## PbZnAg2Te4 (I-42m, No. 121)
PBEsol results
atomic volume: 32 Å³ per atom

## NbTaZn4N6 (C2, No. 5)
r²SCAN results
atomic volume: 12 Å³ per atom

## Cd2Rb2H4ClF (I4/mmm, No. 139)
r²SCAN results
atomic volume: 18 Å³ per atom

## Sn3YSb4 (Pm-3m, No. 221)
r²SCAN results
atomic volume: 30 Å³ per atom

## Zn3Mg2SSe4 (R3m, No. 160), -0.8% equibiaxial strain in (10-10)
r²SCAN results
atomic volume: 23 Å³ per atom

## K2SCl4IBr (I4)
r²SCAN results
atomic volume: 29 Å³ per atom

## OsRbF6 (R-3m, No. 166)
HSE06 results
atomic volume: 18 Å³ per atom

## stannic oxide (Pbca, No. 61)
HSE06 results
atomic volume: 11 Å³ per atom
measured: SnO2 (P42/mnm): volume = 11.92 Å³/atom (diffraction)

## Sn2ScLiO6 (R3, No. 146), +2.4% uniaxial deformation along [0001]
N12 results
atomic volume: 11 Å³ per atom

## ordered In0.5Ga0.5Sb (P3m1, No. 156)
LDA results
atomic volume: 31 Å³ per atom

## NbAuAg (Cmme)
HISS results
atomic volume: 18 Å³ per atom

## Cu2ScMg (P6_3/mmc, No. 194)
SG4 results
atomic volume: 16 Å³ per atom

## NiCoLa2Ca (Pm, No. 6)
r²SCAN results
atomic volume: 26 Å³ per atom

## Al6PtNiRh4 (I4/mmm, No. 139)
HSEsol results
atomic volume: 13 Å³ per atom

## ordered AlP0.6As0.4 (Imm2, No. 44)
GFN1-xTB (tight binding) results
atomic volume: 21 Å³ per atom

## FeMgO2 (I4_1/amd, No. 141)
r²SCAN results
atomic volume: 10 Å³ per atom

## Al4Se4BrClI2 (P1, No. 1)
r2SCAN+D3(BJ)-ATM results
atomic volume: 31 Å³ per atom

## yttrium oxide bromide (R-3m, No. 166)
MACE-MPA-0+D3(BJ) (machine-learned potential) results
atomic volume: 21 Å³ per atom

## WRu2Pt (P4/mmm)
WC results
atomic volume: 14 Å³ per atom

## ZrAlC2 (P4/mmm)
LDA results
atomic volume: 11 Å³ per atom

## InTe (C2/m)
HSE06+D3(BJ) results
atomic volume: 34 Å³ per atom
measured: InTe (Fm-3m): volume = 29.22 Å³/atom (diffraction)

## CoTa2 (I4/mcm, No. 140), +1% equibiaxial strain in (110)
PBEsol results
atomic volume: 15 Å³ per atom
measured: unstrained CoTa2 (I4/mcm): volume = 15.49 Å³/atom (diffraction)

## Sc2MgSe (R-3m, No. 166)
HSE12s results
atomic volume: 23 Å³ per atom

## Cs2NbO3F (I4mm)
vdW-DF3-opt1 results
atomic volume: 18 Å³ per atom